Si-III: theory against experiment

Lattice thermal conductivity at 300 K
- measured: 20 W/(m K) (thermal conductivity, polycrystal, 300 K, measured total)
- calculated, DFT-r2SCAN: 36.23 W/(m K)
- calculated, PET-OMat-S (machine-learned potential): 27.34 W/(m K)
- calculated, DFT-PBEsol: 14.49 W/(m K)
- calculated, PET-MAD-S 1.6 (machine-learned potential): 37.24 W/(m K)

Band gap
- measured: 0.03 eV (far-infrared transmission)
- calculated, DFT-PBE: 0.00 eV
- calculated, optB86b-vdW: 0.00 eV
- calculated, DFT-HSE06: 0.00 eV
- calculated, MS0: 0.00 eV
- calculated, DFT-r2SCAN: 0.00 eV
- calculated, DFT (LDA): 0.00 eV
- calculated, DFT-PBEsol: 0.00 eV
- calculated, PBE+rVV10L: 0.00 eV
- calculated, PBE0: 0.00 eV
- calculated, GFN1-xTB (tight binding): 0.00 eV
- calculated, LAK: 0.00 eV
- calculated, vdW-DF-C09: 0.00 eV
- calculated, HSEsol: 0.00 eV
- calculated, B3LYP: 0.00 eV

Lattice constant a
- measured: 6.636 Å (Si(III), cI16, metastable phase made under pressure)
- measured: 6.64 Å (BC8, phase formed at high pressure)
- calculated, DFT-PBEsol: 6.606 Å
- calculated, DFT (LDA): 6.574 Å
- calculated, DFT-r2SCAN: 6.643 Å
- calculated, DFT-PBE: 6.66 Å

Volume
- measured: 18.26 Å³/atom (diffraction)
- calculated, SevenNet-l3i5 (machine-learned potential): 18.45 Å³/atom
- calculated, revPBE: 18.85 Å³/atom
- calculated, DFT-PBEsol: 18.01 Å³/atom
- calculated, vdW-DF3-opt1: 18.32 Å³/atom
- calculated, PW91: 18.51 Å³/atom
- calculated, TM: 17.74 Å³/atom
- calculated, GFN1-xTB (tight binding): 20.17 Å³/atom
- calculated, Tersoff (force field): 18.33 Å³/atom
- calculated, SCAN: 18.19 Å³/atom
- calculated, DFT-PBE: 18.47 Å³/atom
- calculated, CHGNet 0.3.0 (machine-learned potential): 18.85 Å³/atom
- calculated, DFT-HSE06: 18.1 Å³/atom
- calculated, MS-B86bl: 18.3 Å³/atom
- calculated, DFT (LDA): 17.74 Å³/atom

Bulk modulus
- measured: 117 GPa (Si-III (bc8), pressure derivative fixed at 5, compression)
- calculated, MACE-MPA-0 (machine-learned potential): 66.88 GPa
- calculated, PET-OMAD-S (machine-learned potential): 84.85 GPa
- calculated, modified Tersoff (force field): 96.58 GPa
- calculated, DFT (LDA): 92.32 GPa
- calculated, WC: 90.93 GPa
- calculated, DFT-r2SCAN: 92 GPa
- calculated, DFT-PBEsol: 91.77 GPa
- calculated, vdW-DF-C09: 84.84 GPa
- calculated, GFN1-xTB (tight binding): 71.17 GPa
- calculated, spline MEAM (force field): 164.7 GPa
- calculated, PET-MAD-S 1.6 (machine-learned potential): 85.68 GPa
- calculated, PW91: 83.17 GPa
- calculated, EDIP (force field): 121.6 GPa
- calculated, DFT-PBE: 84.13 GPa

Debye temperature
- measured: 517 K (polycrystal, calorimetric, low-temperature heat capacity)
- calculated, DFT-r2SCAN: 680.8 K
- calculated, PET-OMat-S (machine-learned potential): 560.9 K
- calculated, DFT-PBEsol: 608.5 K
- calculated, EDIP (force field): 302.7 K
- calculated, modified Tersoff (force field): 351.3 K
- calculated, Tersoff (force field): 511.5 K
- calculated, MACE-MPA-0 (machine-learned potential): 552.9 K
- calculated, DFT (LDA): 636.8 K
- calculated, DFT-PBE: 619.3 K
- calculated, GFN1-xTB (tight binding): 517.7 K
- calculated, SCC-DFTB (tight binding): 601.1 K
- calculated, PET-MAD-S 1.6 (machine-learned potential): 627.2 K
- calculated, vdW-DF-C09: 604.5 K
- calculated, PET-OMAD-S (machine-learned potential): 490.9 K

Density
- measured: 2.559 g/cm³ (Si-III (gamma), cubic, metastable, after pressure release)
- calculated, LAK: 2.5 g/cm³
- calculated, DFT-PBE: 2.525 g/cm³
- calculated, DFT-PBEsol: 2.588 g/cm³
- calculated, DFT-r2SCAN: 2.544 g/cm³
- calculated, DFT (LDA): 2.627 g/cm³